{"formula": "Pb2TiSnO6", "sg": "P4mm", "xc": "PBEsol+U", "hole effective mass (harmonic mean over directions) [m0]": 0.689}
{"formula": "BeCd₃S₄", "sg": "I4̄2m", "case": "fixed BeCd₃Se₄ cell", "xc": "DFT (PBEsol)", "remark": "doubtful", "εs": 12.1}
{"formula": "ordered MnIn₀.₅Ga₀.₅", "sg": "P4/mmm", "xc": "DFT (PBEsol)", "atomic volume [Å3/atom]": 14.4}
{"formula": "zinc-blende copper(I) bromide", "case": "1 GPa", "xc": "HSE06 hybrid DFT", "atomic volume [Å3/atom]": 23.1, "measured": "CuBr (F-43m) at ambient pressure: volume = 23.09 Å³/atom (diffraction)"}
{"formula": "Be₃Zn₅S₇Se", "sg": "P3m1", "xc": "PET-MAD-S 1.6 (machine-learned potential)", "single-crystal elastic constant C44 [GPa]": 35.74, "polycrystalline Poisson's ratio ν (Hill average)": 0.281, "polycrystalline longitudinal elastic wave velocity vl [km s⁻¹]": 5.937, "transverse acoustic velocity vT in polycrystalline form [km s⁻¹]": 3.278, "Debye temperature derived from elastic moduli [K]": 414.8}
{"formula": "TaNb₂Au₆Ga₃", "sg": "Cmmm", "xc": "r2SCAN+SOC", "formation energy per atom [eV/atom]": -0.11}
{"formula": "In₆GaP₄As₃", "sg": "R3m", "xc": "SevenNet-l3i5 (machine-learned potential)", "bulk modulus B [GPa]": 56}
{"formula": "MgSn₃Se₄", "sg": "Cmmm", "xc": "PBEsol+SOC", "remark": "doubtful: it includes the strain energy of another functional's geometry", "formation energy per atom [eV/atom]": -0.61}
{"formula": "LaCuSi", "sg": "P-6m2", "xc": "revTPSS", "atomic volume [Å3/atom]": 20.8, "measured": "LaCuSi (P63/mmc): volume = 21.41 Å³/atom (diffraction)"}
{"formula": "Ti₂Cd", "sg": "I4/mmm", "xc": "BEEF-vdW", "mean density of states in a window of roughly ±0.2 eV centred on EF [states/eV per atom]": 0.673, "average vF [10⁵ m/s]": 2.652}
{"formula": "Co₂N (dicobalt nitride)", "sg": "Pnnm", "case": "+0.8% isotropic strain within the (001) plane", "xc": "PBEsol+DMFT", "calculated VBM–CBM gap [eV]": 0.00}
{"formula": "PbSe", "sg": "I4/mmm", "xc": "BEEF-vdW", "atomic volume [Å3/atom]": 30.9, "measured": "PbSe (Fm-3m): volume = 28.67 Å³/atom (298 K, diffraction)"}
{"formula": "LuMoO₄Cl", "sg": "P1̄", "case": "+2% isotropic strain within the (001) plane", "xc": "HSE06 hybrid DFT", "calculated lowest direct band-gap energy E_dir [eV]": 4.191}
{"formula": "LaInCu₂O₄", "sg": "P3̄m1", "xc": "GW (G0W0 from r2SCAN)", "calculated VBM–CBM gap [eV]": 1.51}
{"formula": "Pd₅SnP", "sg": "P4/mmm", "xc": "r2SCAN meta-GGA", "bulk resistivity at room temperature [uOhm cm]": 19.7}
{"formula": "NaLiSeO₄", "sg": "I4̄", "xc": "SevenNet-0 (machine-learned potential)", "bulk modulus B [GPa]": 31}
{"formula": "Cd₃Zn₄Se₇", "sg": "R3m", "case": "+1% isotropic strain within the (0001) plane", "xc": "DFT (PBEsol)", "atomic volume [Å3/atom]": 25.0}
{"formula": "BiSeCl (bismuth selenochloride)", "sg": "Cmc2₁", "xc": "HSE06+D3(BJ)", "calculated VBM–CBM gap [eV]": 1.95}
{"formula": "Ni₄CuAgAl₂", "sg": "Cmmm", "xc": "LAK", "remark": "doubtful: it includes the strain energy of another functional's geometry", "ΔH_mix relative to Ni₂CuAl (I4/mmm) and Ni₂AgAl (I4/mmm) [meV/atom]": 12.34}
{"formula": "PbHg2MgTe3S", "sg": "P1", "xc": "PET-MAD-S 1.6 (machine-learned potential)", "atomic volume [Å3/atom]": 33.7}
{"formula": "Pb₄ZnS₄Te", "sg": "Imm2", "xc": "PET-MAD-S 1.6 (machine-learned potential)", "lowest zone-centre optic mode frequency (negative when imaginary) [1/cm]": -63.34}
{"formula": "SrCa₂PbTe₃Se", "sg": "Pm", "xc": "GW (G0W0 from PBEsol)", "calculated VBM–CBM gap [eV]": 2.65}
{"formula": "Li₂Ga", "sg": "Cmcm", "case": "+2% uniaxial deformation along [010]", "xc": "DFT (PBEsol)", "atomic volume [Å3/atom]": 15.1, "measured": "unstrained Li2Ga (Cmcm): volume = 15.83 Å³/atom (diffraction)"}
{"formula": "HfPd₃", "sg": "Pm3̄m", "xc": "vdW-DF-cx", "mean density of states in a window of roughly ±0.4 eV centred on EF [states/eV per atom]": 0.579}